DFT results

| compound | space group | system | theory | remark | calculated band-gap energy (Eg) in the PV cell [eV] | measured |
|---|---|---|---|---|---|---|
| orthorhombic CdAlSbS | No. 29 | light: sun, lifetime: 1, gap: G0W0, bands: semilocal | G0W0@r2SCAN, with r2SCAN's spin-orbit correction | - | 2.04 | - |
| trigonal Sr5Bi2Te2Se6 | No. 164 | light: sun, lifetime: 1, gap: G0W0, bands: semilocal | G0W0@r2SCAN, with r2SCAN's spin-orbit correction | - | 0.69 | - |
| orthorhombic Si2BP | No. 24 | light: 520, lifetime: 1, gap: HSE06, bands: semilocal | HSE06, without spin-orbit coupling | - | 0.70 | - |
| monoclinic AsSe2 | No. 4 | - | HSE06, with r2SCAN's spin-orbit correction | - | 1.34 | - |
| orthorhombic GaTeCl | No. 58 | - | HSE06, with r2SCAN's spin-orbit correction | - | 2.87 | - |
| hexagonal LiSiB | No. 186 | light: 638, lifetime: 1, gap: G0W0, bands: semilocal | G0W0@r2SCAN, without spin-orbit coupling | - | 1.36 | - |
| monoclinic Li2BeSiO4 | No. 7 | - | HSE06, without spin-orbit coupling | - | 8.11 | - |
| cubic ordered Ge0.125Si0.875 | No. 215 | light: 520, lifetime: 1, gap: HSE06, bands: semilocal, shift: 0.16 | HSE06, with r2SCAN's spin-orbit correction and a shift set by hand | with an input set by hand | 1.09 | - |
| Ba3Si2As4 | C2/c | - | HSE06, with r2SCAN's spin-orbit correction | - | 1.35 | - |
| PbTiO3 | R-3 | - | HSE06, with r2SCAN's spin-orbit correction | - | 2.88 | - |
| tetragonal SiAs4Se8 | No. 81 | light: 638, lifetime: 1, gap: HSE06, bands: semilocal | HSE06, with r2SCAN's spin-orbit correction | - | 1.71 | - |
| tetragonal MgZrN2 | No. 141 | light: sun, lifetime: 1, gap: HSE06, bands: semilocal | HSE06, with r2SCAN's spin-orbit correction | - | 1.58 | - |
| monoclinic GaTe | No. 12 | - | HSE06, with r2SCAN's spin-orbit correction | - | 1.63 | band gap = 1.8 eV (layered, 0 K) |
| tetragonal SrAu2Se2 | No. 141 | - | HSE06, with r2SCAN's spin-orbit correction | - | 2.06 | - |
| orthorhombic Rb2SiAs2 | No. 72 | - | HSE06, with r2SCAN's spin-orbit correction | - | 1.70 | - |
| tetragonal ordered MgSn0.5Ge0.5P2 | No. 82 | light: 520, lifetime: 1, gap: HSE06, bands: semilocal, shift: -0.21 | HSE06, with r2SCAN's spin-orbit correction and a shift set by hand | with an input set by hand | 2.05 | - |
| trigonal Ti2SnO6 | No. 162 | - | HSE06, with r2SCAN's spin-orbit correction | - | 3.47 | - |
| ZnBe2Te3 | Cc | - | HSE06, with r2SCAN's spin-orbit correction | - | 2.49 | - |
| Bi2ZnO5 | Pbca | - | HSE06, with r2SCAN's spin-orbit correction | - | 1.40 | - |
| monoclinic Na3BiO4 | No. 13 | - | HSE06, with r2SCAN's spin-orbit correction | - | 2.61 | band gap = 2.61 eV (monoclinic, powder) |
| Zn5SeS4 | P3m1 | light: 450, lifetime: 1, gap: G0W0, bands: semilocal | G0W0@r2SCAN, with r2SCAN's spin-orbit correction | - | 3.03 | - |
| orthorhombic ordered GeSe0.5S0.5 | No. 26 | - | HSE06, with r2SCAN's spin-orbit correction | - | 1.54 | GeSe0.5S0.5 (alloy, Pnma): band gap = 1.28 eV (optical absorption) |
| chalcopyrite ZnSiAs2 | I-42d | - | HSE06, with r2SCAN's spin-orbit correction | - | 1.71 | band gap = 1.7 eV (chalcopyrite, 298 K) |
| InAl4Sb5 | Imm2 | - | HSE06, with r2SCAN's spin-orbit correction | - | 1.42 | - |